First-principles data

DFT-r2SCAN predicts that LaIrCo2 (space group C2/m) has a volume of 19 Å³ per atom. TPSSh gives β-Si3N4 ((0001) in-plane biaxial strain of +1.5%, no out-of-plane cell relaxation) a calculated band gap of 5.4 eV. Experiment gives unstrained Si3N4 (cubic spinel, Fd-3m) a band gap of 4.8 eV (powder, soft X-ray absorption and emission spectroscopy). DFT (LDA) gives Hf2TiCoV4Ge4 (space group Amm2) a density of states within about 0.4 eV of the Fermi level of 0.777 states/eV per atom. r²SCAN+rVV10+SOC predicts that Y2TeS (space group R-3m) has a formation energy of -2.0 eV per atom.